DFT results

Calculations on Cl3 Fr1 Ge1 [R3m, No. 160] with HSE06 yield a theoretical band-gap energy of 2.6 eV.

With r2SCAN, we obtain for AgHg3 [Pm-3m] a theoretical band-gap energy of 0.0 eV.

With HSE06, we obtain for Be1 F4 Ga1 In1 [Pnma, No. 62] a theoretical band-gap energy of 2.8 eV.

Calculations on Ag1 Ba2 Cu1 O4 [I4/mmm, No. 139] with r2SCAN yield a theoretical band-gap energy of 0.0 eV.

Calculations on La4 O5 Se1 [P-3m1, No. 164] with HSE06 yield a theoretical band-gap energy of 3.5 eV.

With r2SCAN, we obtain for TiH2 [P63/mmc] (no spin) a theoretical band-gap energy of 0.0 eV. In the lab, TiH2 (phase not stated) shows a band gap of 0 eV (a metal, no gap).

With r2SCAN+D4, we obtain for ordered W0.5Mo0.5AsTe [P63mc, No. 186] (no spin) a theoretical band-gap energy of 0.7 eV.

Calculations on Cl1 Nb1 Se1 [P-3m1, No. 164] with HSE06 yield a theoretical band-gap energy of 1.2 eV.

Calculations on Cl1 I1 Pb1 [C2/m, No. 12] with HSE06 yield a theoretical band-gap energy of 2.9 eV.

Calculations on As1 Cl1 Ra2 [R-3m, No. 166] with G0W0 with spin-orbit coupling yield a theoretical band-gap energy of 2.1 eV.

Calculations on F6 Ir1 Na3 [R-3, No. 148] with HSE06 yield a theoretical band-gap energy of 4.8 eV.

With r2SCAN+rVV10, we obtain for As3 K2 Ni3 [P-6m2, No. 187] a theoretical band-gap energy of 0.0 eV.

Calculations on Cl3 Cs1 In1 [Fm-3m, No. 225] with HSE06 yield a theoretical band-gap energy of 2.0 eV. In experiments on Cl3 Cs1 In1 (charge-ordered distorted double perovskite, I4/m), the optical gap is 3.0 eV (300 K, optical absorbance).

Calculations on As4 Ge6 Si1 [Cm, No. 8] with r2SCAN+rVV10 yield a theoretical band-gap energy of 0.4 eV.

With DD-r2SCANH with spin-orbit coupling, we obtain for SbSeI [P3m1] a theoretical band-gap energy of 1.3 eV. When SbSeI (Pnma) is measured, the band gap is 1.7 eV.

With HSE06, we obtain for Hg1 Pt1 S2 [P21/c, No. 14] a theoretical band-gap energy of 2.0 eV.